First-principles data

r²SCAN gives Cs2LiGaF6 (space group P-3m1) a calculated band gap of 7.47 eV. r²SCAN predicts that Gd1 Ni2 (space group Fd-3m) has a largest atomic moment of 7.13 μB, a magnetisation of 1.80 T, a size of the spin polarisation at Fermi level of 19 % and a lead of parallel spins over the best other order of 8 meV per magnetic atom. When it is measured, the saturation magnetisation is 1.696 T (MgCu2 type, 0 K). r²SCAN gives Cu11 Mn13 O32 (space group C2/m) a bulk modulus of 170 GPa. r²SCAN gives CuAl2Cr3S8 (space group R3m) a largest atomic moment of 2.73 μB, a magnetisation of 0.00 T and a lead of parallel spins over the best other order of -6 meV per magnetic atom. r²SCAN predicts that the (110) facet of N3 P1 Ti1 (space group C2/c) has an ionization energy of 6.38 eV. r²SCAN gives YPt2Si2 (space group P4/nmm) a density of 10.37 g/cm³, an energy above competing phases of -63 meV/atom, a cohesive energy of 6.13 eV/atom and a states at Fermi level of 0.44 per eV per atom. r2SCAN+U gives the (102) facet of orthorhombic perovskite TbRhO3 a surface energy of 2.02 J/m². r²SCAN gives As1 Bi1 Sc2 (space group P6_3/mmc) a bulk modulus of 77 GPa. r2SCAN+rVV10 gives the (0001) facet of 1T-PtS2 (space group P-3m1) an ionization energy of 5.99 eV. r²SCAN predicts that O1 Y1 (space group R-3m) has a volume of 18.1 Å³ per atom. G0W0@r2SCAN (with r2SCAN's spin-orbit coupling added) gives Al2 Ga4 O9 (space group P-3c1) a calculated least direct gap by G0W0 with spin-orbit coupling of 6.59 eV and a calculated excess of the least direct gap over the band gap by G0W0 with spin-orbit coupling of 0.16 eV. r²SCAN predicts that Cu3TaTe4 (space group P-43m) has a formation energy of -0.33 eV per atom. r2SCAN+U predicts that Cu5 Li2 O14 Si4 (space group P-1) has a density of 4.11 g/cm³ and an energy above competing phases of 22 meV/atom. diffusion Monte Carlo on cohesion (with LDA's fixed nodes) gives Ca2Al2O5 (space group Ima2) a cohesive energy by diffusion Monte Carlo of 6.06 eV per atom. AMSET (on r2SCAN's bands) gives Ag2BeSiTe4 (space group I-4) a mobility of electrons in the cell of 241.9 cm²/(V s) and a mobility of holes in the cell of 223.2 cm²/(V s). HSE06 gives Na2CaO2 (space group P-3m1) a calculated band gap of 4.36 eV. r2SCAN+rVV10 predicts that Ag1 Al1 Fe2 Te4 (space group I-42m) has a magnetic moment of 0.00 μB per atom. derived from r2SCAN and from the RPA on formation and cohesion (on r2SCAN's orbitals) gives K1 La1 Te2 (space group R-3m) an excess of the RPA's formation energy over the functional's of 0.117 eV per atom. r2SCAN+rVV10 gives Ca3 Cs2 I8 (space group C2/m) a formation energy of -1.81 eV per atom. r²SCAN predicts that HfZr5N6 (space group P63/mcm) has a shear modulus of 179 GPa and a Young's modulus of 436 GPa. r2SCAN+U gives O4 Sc1 Ti1 V1 (space group P4_122) a bulk modulus of 177 GPa. HSE06 fit to orders, Monte Carlo gives Mn3GeO6 (space group R3) (transition: Curie) a Curie temperature by the fit to orders in HSE06 of 133 K. a photovoltaic cell's simulation (drift-diffusion, with HSE06's gap and AMSET on r2SCAN's bands) gives In3 S6 Sc1 (space group R3) a cell efficiency under the lamp of 4.18 %, a fill factor under the lamp of 81 %, a short-circuit current per watt under the lamp of 41 mA/W and an open-circuit voltage under the lamp of 1.26 V. r2SCAN+rVV10 predicts that Cs1 H1 O7 S2 (space group P-1) has a magnetic moment of 0.00 μB per atom. the RPA on formation and cohesion (on r2SCAN's orbitals) gives As1 Cr1 Ti1 (space group P-62m) (remark: from hcp Ti and grey As) a formation energy by the RPA of -0.576 eV per atom. the RPA on formation and cohesion (on r2SCAN's orbitals) predicts that Cd7 Zr1 (space group Fm-3m) has a cohesive energy by the RPA of 1.66 eV per atom. HSE06 gives Ba1 Dy2 Ni1 O5 (space group Immm) a volume of 13.6 Å³ per atom. In experiments on it, the volume is 13.75 Å³/atom (diffraction). diffusion Monte Carlo on cohesion (with LDA's fixed nodes) gives tetragonal Na3PS4 a cohesive energy by diffusion Monte Carlo of 3.36 eV per atom. HSE06 predicts that Co1 Pd2 Rb2 S4 (space group Fmmm) (remark: the magnetic order is undecided) has a largest atomic moment of 1.07 μB, a magnetisation of 0.00 T and a lead of parallel spins over the best other order of -1 meV per magnetic atom. HSE06 predicts that As3 K1 Si3 (space group Pbam) has a calculated band gap of 2.02 eV. r²SCAN predicts that K2 Na2 P2 Zn1 (space group R-3m) has a bulk modulus of 20 GPa. r²SCAN gives Ga2 Mn1 (space group P4/mmm) a formation energy of -0.16 eV per atom.